{"formula": "Hf4Sn2SiGeO16", "sg": "P-4m2", "case": "-2% uniaxial strain along [100]", "xc": "GGA-PBEsol", "remark": "doubtful: the cells may differ in a second way, such as a distortion that only some of them made, so their differences needn't come from the stated change", "average volume per atom [Å3/atom]": 12}
{"formula": "cubic SiO2", "sg": "P213", "xc": "GGA-PBE", "average volume per atom [Å3/atom]": 16, "experiment": "volume 15.29 Å³/atom (diffraction)"}
{"formula": "tetragonal SrRuO3", "sg": "I4/mcm", "case": "-3% (001) biaxial strain", "xc": "GGA-PBEsol", "remark": "doubtful", "average volume per atom [Å3/atom]": 12, "experiment": "unstrained SrRuO3 (Pnma): volume 12.08 Å³/atom (diffraction)"}
{"formula": "Co2InSb", "sg": "Fm-3m", "case": "at 4 GPa", "xc": "r²SCAN", "average volume per atom [Å3/atom]": 15}
{"formula": "Ga2NAs", "sg": "C2/m", "xc": "GGA-PBEsol", "average volume per atom [Å3/atom]": 17}
{"formula": "tetragonal BaSrPb2O6 (barium strontium lead oxide)", "sg": "P4/mmm", "xc": "r²SCAN", "average volume per atom [Å3/atom]": 16}
{"formula": "monoclinic Ag2HgSiO4", "sg": "Pc", "xc": "GGA-PBEsol", "average volume per atom [Å3/atom]": 14}
{"formula": "hexagonal Ti-Ga compound Ti2Ga", "sg": "P63/mmc", "case": "under uniaxial strain of +2% in the [11-20] direction", "xc": "PET-OMat-S (machine-learned potential)", "average volume per atom [Å3/atom]": 16, "experiment": "unstrained Ti2Ga (P63/mmc): volume 16.15 Å³/atom (diffraction)"}
{"formula": "trigonal Ti3ZrNb2N6 (titanium zirconium niobium nitride)", "sg": "P3m1", "xc": "GGA-PBEsol", "average volume per atom [Å3/atom]": 10}
{"formula": "monoclinic Ta-Ti-Re compound TaTiRe2", "sg": "P2/m", "case": "-0.5% (001) biaxial strain", "xc": "GGA-PBE", "average volume per atom [Å3/atom]": 16}
{"formula": "Zr6AlSiC4", "sg": "P-6m2", "xc": "MACE-MPA-0 (machine-learned potential)", "average volume per atom [Å3/atom]": 16}
{"formula": "orthorhombic Mo2C", "case": "-1% (001) biaxial strain", "xc": "LDA", "average volume per atom [Å3/atom]": 12}
{"formula": "Cr2OSeI2", "sg": "Pmm2", "xc": "r2SCAN+rVV10", "average volume per atom [Å3/atom]": 24}
{"formula": "α-Zr", "sg": "P63/mmc", "xc": "GGA-PBEsol", "average volume per atom [Å3/atom]": 22, "experiment": "volume 23.28 Å³/atom (diffraction)"}
{"formula": "rhombohedral Sn2SSe", "sg": "R-3m", "case": "-0.5% (11-20) biaxial strain", "xc": "LAK", "average volume per atom [Å3/atom]": 28}
{"formula": "tetragonal LuSi2TaO8", "sg": "I-4", "case": "-1.2% (001) biaxial strain", "xc": "MACE-MPA-0+D3(BJ) (machine-learned potential)", "average volume per atom [Å3/atom]": 10}
{"formula": "hexagonal Zr4CdAlC2 (zirconium cadmium aluminum carbide)", "sg": "P-6m2", "xc": "GGA-PBE", "average volume per atom [Å3/atom]": 18}
{"formula": "Cu", "sg": "Fm-3m", "xc": "SevenNet-l3i5 (machine-learned potential)", "average volume per atom [Å3/atom]": 12, "experiment": "volume 11.58 Å³/atom (diffraction)"}
{"formula": "rhombohedral Li2TaNbO6 (lithium tantalum niobium oxide)", "sg": "R-3", "case": "under uniaxial strain of -1.2% in the [0001] direction", "xc": "GGA-PBEsol", "average volume per atom [Å3/atom]": 11}
{"formula": "monoclinic Sn2Si4C3Ge3", "sg": "Cm", "case": "+2.4% (010) biaxial strain", "xc": "r²SCAN", "average volume per atom [Å3/atom]": 18}
{"formula": "rhombohedral InGa6P2Sb5", "sg": "R3m", "xc": "GGA-PBEsol", "average volume per atom [Å3/atom]": 27}
{"formula": "cubic LaAlO3", "sg": "Pm-3m", "case": "under uniaxial strain of -4.5% in the [111] direction", "xc": "SevenNet-l3i5 (machine-learned potential)", "average volume per atom [Å3/atom]": 11, "experiment": "unstrained LaAlO3 (Pm-3m): volume 11.08 Å³/atom (diffraction)"}
{"formula": "orthorhombic Ni-Sn compound NiSn", "sg": "Pnma", "xc": "LDA", "average volume per atom [Å3/atom]": 16, "experiment": "NiSn (P63/mmc): volume 18.18 Å³/atom (diffraction)"}
{"formula": "orthorhombic TiP2S6", "sg": "Fdd2", "xc": "MACE-MPA-0 (machine-learned potential)", "average volume per atom [Å3/atom]": 27, "experiment": "volume 24.13 Å³/atom (diffraction)"}
{"formula": "trigonal Hg6S2Se3Te", "sg": "P3m1", "case": "+2% (0001) biaxial strain", "xc": "Stillinger-Weber (force field)", "average volume per atom [Å3/atom]": 28}
{"formula": "monoclinic In2GaAl3P3As3", "sg": "Cm", "xc": "GGA-PBEsol", "average volume per atom [Å3/atom]": 23}
{"formula": "rhombohedral Ta-Co compound Ta7Co6", "sg": "R-3m", "xc": "GGA-PBEsol", "average volume per atom [Å3/atom]": 14}
{"formula": "CsCl-type PdCu", "xc": "EAM (force field)", "average volume per atom [Å3/atom]": 14, "experiment": "volume 13.34 Å³/atom (diffraction)"}
{"formula": "orthorhombic IrNbS (iridium niobium sulfide)", "sg": "Pmn21", "xc": "PET-MAD-S 1.6+D3(BJ) (machine-learned potential)", "average volume per atom [Å3/atom]": 18}
{"formula": "hexagonal AlB5N6", "sg": "P-62m", "case": "under uniaxial strain of -1.5% in the [1-100] direction", "xc": "rev-vdW-DF2", "average volume per atom [Å3/atom]": 9}
{"formula": "CaCu5-type SrCu5", "xc": "GGA-PBE", "average volume per atom [Å3/atom]": 16, "experiment": "volume 16.21 Å³/atom (diffraction)"}
{"formula": "rhombohedral Mg6ZnO7 (magnesium zinc oxide)", "sg": "R-3m", "case": "+2.4% (0001) biaxial strain", "xc": "PET-MAD-S 1.6+D3(BJ) (machine-learned potential)", "average volume per atom [Å3/atom]": 10}